Within PET-OMAD-S+D3(BJ) (machine-learned potential), GaBP2 (space group R3m) (+1% (0001) biaxial strain) is found to have a volume of 15.4 Å³ per atom.
Within PET-OMat-S (machine-learned potential), LuFCl2 (space group C2/c) (pressurized to 8 GPa) is found to have a volume of 17.7 Å³ per atom.
MnFeIr2 (space group I-4m2) was studied in PET-OMat-S (machine-learned potential), where its volume equals 12.6 Å³ per atom.
Within HSE06 hybrid DFT, V5Fe (space group Cmmm) is found to have a volume of 12.4 Å³ per atom.
Cu3Sn (space group P63/mmc) (-1.5% (11-20) biaxial strain) was studied in HSE06 hybrid DFT, where its volume equals 14.3 Å³ per atom. Experiment gives unstrained Cu3Sn (Cmcm) a volume of 14.29 Å³/atom (293 K, diffraction).
WIr (space group P4/mmm) was studied in r2SCAN+rVV10, where its volume equals 14.8 Å³ per atom. In the lab, WIr (Pmma) shows a volume of 14.78 Å³/atom (diffraction).
WSi (space group P4/nmm) was studied in DFT (PBEsol), where its volume equals 13.9 Å³ per atom.
K3InBr4 (space group I4/mmm) (+2.4% (001) biaxial strain) was studied in DFT (PBEsol), where its volume equals 36.3 Å³ per atom.